Within DFT (r2SCAN), ordered Sn0.3125Ge0.6875 in Pm (-0.8% biaxial strain in the (001) plane) is found to have a cell length a of 7.241 Å, a unit-cell edge length b of 4.180 Å, a c-axis lattice parameter of 13.87 Å, a ρ of 5.508 g/cm3, a mean nearest-neighbour distance of 2.514 Å and a minimum distance from Ge to its nearest neighbors of 2.428 Å.
Within DFT-PBE, Ta2SiC in P4/mmm is found to have a cell length a of 3.417 Å, a c-axis lattice parameter of 4.848 Å, a ρ of 11.79 g/cm3 and a mean nearest-neighbour distance of 2.416 Å.
Within DFT (r2SCAN), PtPdSi2 in Pmn21 (+1.5% uniaxial strain along [010]) is found to have a cell length a of 3.523 Å, a unit-cell edge length b of 5.667 Å, a c-axis lattice parameter of 6.021 Å, a ρ of 9.881 g/cm3, a mean nearest-neighbour distance of 2.433 Å and a minimum distance from Si to its nearest neighbors of 2.423 Å.
ordered Cd0.5Hg0.5Te in P3m1 was studied in DFT-PBEsol, where its cell length a equals 4.592 Å, its c-axis lattice parameter equals 7.525 Å, its ρ equals 6.865 g/cm3 and its mean nearest-neighbour distance equals 2.813 Å.
Mo5Ag in P2/m (+2% uniaxial strain along [001]) was studied in DFT-PBE, where its cell length a equals 2.696 Å, its unit-cell edge length b equals 4.445 Å, its c-axis lattice parameter equals 8.119 Å, its ρ equals 10.04 g/cm3, its mean nearest-neighbour distance equals 2.696 Å and its minimum distance from Ag to its nearest neighbors equals 2.696 Å.
AgCu7O4 in P2/m (-0.75% biaxial strain in the (010) plane) was studied in DFT-PBEsol, where its cell length a equals 4.262 Å, its unit-cell edge length b equals 5.808 Å, its c-axis lattice parameter equals 6.439 Å, its ρ equals 6.510 g/cm3, its mean nearest-neighbour distance equals 1.853 Å and its minimum distance from Cu to its nearest neighbors equals 1.825 Å.
Within PBE+U, KCoGe3O8 in C2 is found to have a cell length a of 9.059 Å, a unit-cell edge length b of 14.02 Å, a c-axis lattice parameter of 7.672 Å and an angle β between the conventional lattice vectors a and c of 116.4 °.
Sr2RhVO6 in Fm-3m was studied in PBE+U, where its cell length a equals 7.838 Å.
Within DFT-PBE, La2MnFeO6 in Fm-3m is found to have a cell length a of 7.800 Å, a ρ of 6.783 g/cm3 and a mean nearest-neighbour distance of 2.090 Å.
Within DFT-PBEsol, MnRu2Al in I4/mmm is found to have a cell length a of 4.175 Å, a c-axis lattice parameter of 5.894 Å, a ρ of 9.181 g/cm3, a mean nearest-neighbour distance of 2.555 Å, a minimum distance from Al to its nearest neighbors of 2.555 Å and a d_max from Al to its first coordination shell of 2.555 Å.
Ba2LaRuO6 in R-3 (at 10 GPa) was studied in DFT-PBE, where its cell length a equals 6.003 Å, its c-axis lattice parameter equals 14.37 Å, its ρ equals 6.783 g/cm3, its mean nearest-neighbour distance equals 2.136 Å, its minimum distance from O to its nearest neighbors equals 1.946 Å and its d_max from O to its first coordination shell equals 1.946 Å.
Within r²SCAN+rVV10, ordered GeS0.25Se0.25Te0.5 in Pm (-0.8% biaxial strain in the (001) plane) is found to have a cell length a of 4.602 Å, a unit-cell edge length b of 3.896 Å, a c-axis lattice parameter of 11.20 Å, a ρ of 5.430 g/cm3, a mean nearest-neighbour distance of 2.589 Å and a minimum distance from Te to its nearest neighbors of 2.717 Å.
W2Co2CS in Pmn21 was studied in DFT-PBE, where its cell length a equals 3.914 Å, its unit-cell edge length b equals 5.239 Å, its c-axis lattice parameter equals 6.770 Å, its ρ equals 12.67 g/cm3, its mean nearest-neighbour distance equals 2.031 Å and its minimum distance from Co to its nearest neighbors equals 1.899 Å.
Within PBE+D3(BJ), In2Ga2SSe3 in P3m1 is found to have a cell length a of 3.853 Å, a c-axis lattice parameter of 16.24 Å, a ρ of 5.076 g/cm3, a mean nearest-neighbour distance of 2.536 Å, a minimum distance from S to its nearest neighbors of 2.428 Å and a d_max from S to its first coordination shell of 2.428 Å.
Within DFT-PBE, Te2MoO9 in P-3m1 (at 5 GPa) is found to have a cell length a of 5.345 Å, a c-axis lattice parameter of 6.541 Å, a ρ of 5.081 g/cm3, a mean nearest-neighbour distance of 1.886 Å, a minimum distance from O to its nearest neighbors of 1.884 Å and a d_max from O to its first coordination shell of 1.895 Å.
Within DFT (r2SCAN), ordered In1.5Ga0.5S3 in R3 (+1.5% biaxial strain in the (0001) plane) is found to have a cell length a of 6.592 Å, a c-axis lattice parameter of 17.23 Å, a ρ of 4.659 g/cm3, a mean nearest-neighbour distance of 2.521 Å, a minimum distance from In to its nearest neighbors of 2.566 Å and a d_max from In to its first coordination shell of 2.757 Å.
CaIn2Si2 in P4mm was studied in DFT-PBEsol, where its cell length a equals 4.349 Å, its c-axis lattice parameter equals 7.152 Å, its ρ equals 4.000 g/cm3, its mean nearest-neighbour distance equals 2.774 Å, its minimum distance from Si to its nearest neighbors equals 2.685 Å and its d_max from Si to its first coordination shell equals 3.168 Å.
Nb3MoRu5Co3 in Pmm2 (-1% uniaxial strain along [001]) was studied in DFT-PBE, where its cell length a equals 3.765 Å, its unit-cell edge length b equals 3.855 Å, its c-axis lattice parameter equals 11.62 Å, its ρ equals 10.40 g/cm3, its mean nearest-neighbour distance equals 2.642 Å and its minimum distance from Nb to its nearest neighbors equals 2.567 Å.
Within DFT-PBEsol, ordered AlSb0.25P0.75 in P-43m is found to have a cell length a of 5.635 Å, a ρ of 2.993 g/cm3 and a mean nearest-neighbour distance of 2.421 Å.
ordered CoNiSi0.5Ge1.5 in Pm (-3% uniaxial strain along [010]) was studied in DFT-PBEsol, where its cell length a equals 5.364 Å, its unit-cell edge length b equals 3.155 Å, its c-axis lattice parameter equals 5.910 Å, its ρ equals 7.989 g/cm3, its mean nearest-neighbour distance equals 2.299 Å and its minimum distance from Ni to its nearest neighbors equals 2.279 Å.
ordered Sn0.5Ge0.25Si0.25 in P3m1 (+1.5% biaxial strain in the (0001) plane) was studied in DFT-PBE, where its cell length a equals 4.392 Å, its c-axis lattice parameter equals 7.081 Å, its ρ equals 4.746 g/cm3, its mean nearest-neighbour distance equals 2.664 Å, its minimum distance from Sn to its nearest neighbors equals 2.648 Å and its d_max from Sn to its first coordination shell equals 2.701 Å.
HfVN2 in P-6m2 was studied in DFT-PBE, where its cell length a equals 2.969 Å, its c-axis lattice parameter equals 5.361 Å, its ρ equals 10.45 g/cm3 and its mean nearest-neighbour distance equals 2.147 Å.
Within PBE+D3(BJ), ordered GaTe0.5Se0.5 in P-3m1 (+3.6% biaxial strain in the (0001) plane) is found to have a cell length a of 4.075 Å, a c-axis lattice parameter of 31.78 Å, a ρ of 5.029 g/cm3, a mean nearest-neighbour distance of 2.541 Å, a minimum distance from Te to its nearest neighbors of 2.676 Å and a d_max from Te to its first coordination shell of 2.678 Å.
Within DFT-PBEsol, K4ZnP2 in R-3m is found to have a cell length a of 5.580 Å, a c-axis lattice parameter of 25.94 Å, a ρ of 2.021 g/cm3 and a mean nearest-neighbour distance of 2.811 Å. As measured, it has a = 5.664, c = 26.101 Å (diffraction).